How well do first-principles methods describe Ti3SiC2 (P63/mmc)?

### Lattice constant a
| source | value | notes |
|---|---|---|
| measured | 3.067 Å | 312 MAX phase |
| vdW-DF-cx | 3.052 Å | calculated |
| optB88-vdW | 3.078 Å | calculated |
| revPBE | 3.087 Å | calculated |
| r²SCAN | 3.067 Å | calculated |
| GGA-PBE | 3.073 Å | calculated |
| HSE | 3.048 Å | calculated |
| r²SCAN+D4 | 3.06 Å | calculated |
| PBE0 | 3.047 Å | calculated |
| MS2 | 3.062 Å | calculated |
| rev-vdW-DF2 | 3.063 Å | calculated |
| GGA-PBEsol | 3.042 Å | calculated |
| DFT-LDA | 3.021 Å | calculated |
| BEEF-vdW | 3.071 Å | calculated |
| BLYP | 3.118 Å | calculated |

### Transverse speed of sound
| source | value | notes |
|---|---|---|
| measured | 5.67 km/s | polycrystal, resonant ultrasound spectroscopy |
| measured | 5570 m/s, or 5.57 km/s | 312 MAX phase |
| measured | 5.61 km/s | polycrystal |
| measured | 5.613 km/s | polycrystal, ultrasonic pulse-echo |
| OFR2 | 5.62 km/s | calculated |
| revPBE | 5.53 km/s | calculated |
| DFT-LDA | 5.73 km/s | calculated |
| revTPSS | 5.75 km/s | calculated |
| revPBE+D3 | 5.83 km/s | calculated |
| GGA-PBE | 5.58 km/s | calculated |
| LAK | 5.82 km/s | calculated |
| r²SCAN+D4 | 5.77 km/s | calculated |
| GGA-PBEsol | 5.69 km/s | calculated |
| r²SCAN | 5.73 km/s | calculated |
| rVV10 | 5.53 km/s | calculated |
| rev-vdW-DF2 | 5.62 km/s | calculated |
| BLYP | 5.32 km/s | calculated |
| BEEF-vdW | 5.6 km/s | calculated |

### Shear modulus
| source | value | notes |
|---|---|---|
| measured | 143.8 GPa | polycrystal, 298 K, resonant ultrasound spectroscopy |
| measured | 143 GPa | polycrystal, ultrasound |
| measured | 134 GPa | ceramic |
| measured | 139 GPa | - |
| HSE | 159 GPa | calculated |
| GGA-PBE | 140 GPa | calculated |
| PBE+D3 | 153 GPa | calculated |
| vdW-DF3-opt2 | 144 GPa | calculated |
| OFR2 | 144 GPa | calculated |
| rev-vdW-DF2 | 143 GPa | calculated |
| DFT-LDA | 155 GPa | calculated |
| r²SCAN | 148 GPa | calculated |
| RPBE | 134 GPa | calculated |
| r²SCAN+D3 | 154 GPa | calculated |
| PET-OMAD-S (machine-learned potential) | 132 GPa | calculated |
| PBE0 | 162 GPa | calculated |
| GGA-PBEsol | 150.6 GPa | calculated |
| r²SCAN+rVV10 | 151 GPa | calculated |